Simulation summary

Within PBE, Mn1 O4 Ta1 (space group C2/m) is found to have a net magnetic moment μ of 0.7 Bohr magnetons per atom.
the (10-10) Al1 N1 surface (5.4-Å-thick slab) was studied in PBEsol+D3(BJ), where its E_vac − E_VBM equals 5.7 eV. In the lab, Al1 N1 (P63mc) shows an ionisation energy of 9.5 eV (air-exposed epitaxial film, unchanged after sputter and anneal, synchrotron ARUPS).
A substitutional Al impurity at the Ge site (site 2 of 2) in Ge5 Hf1 N8 (space group I-4) (substituted fraction x = 1/10) was studied in r2SCAN, where its substitutional energy equals -1.6 eV.
Within PBEsol, a neutral H interstitial in TiNb2MoN4 (space group P2/m) (32-atom cell) is found to have a displacement d_max of the most displaced host atom of 0.090 angstrom.
Within PBE+D3(BJ), Se4 Sn1 Ti1 (space group P3m1) is found to have a length of lattice vector a of 3.678 angstrom and a cell length c of 12.06 angstrom.
the (11-20) ordered ZnS₀.₂₅Se₀.₇₅ surface (space group R3m) (9.8-Å-thick slab) was studied in PBEsol, where its nearest-neighbor distance averaged over all atoms equals 2.356 angstrom, its separation of the film's two opposite outermost atomic planes equals 8.344 angstrom and its shortest interatomic contact equals 2.245 angstrom.
Within rev-vdW-DF2, a two-dimensional (2D) nanosheet of Mn1 P1 Se3 (space group C2/m) (2 monolayers) is found to have a WF of 5.0 eV.
A neutral O monovacancy in hexagonal LiO (periodic cell with 32 atoms) was studied in HSE06@PBE, where its computed largest energy gap near the Fermi level equals 4.482 eV and its computed E_LUMO − E_HOMO equals 4.482 eV. In experiments on undoped LiO (P63/mmc), the optical gap is 3.0 eV (powder, 295 K, UV/Vis diffuse reflectance).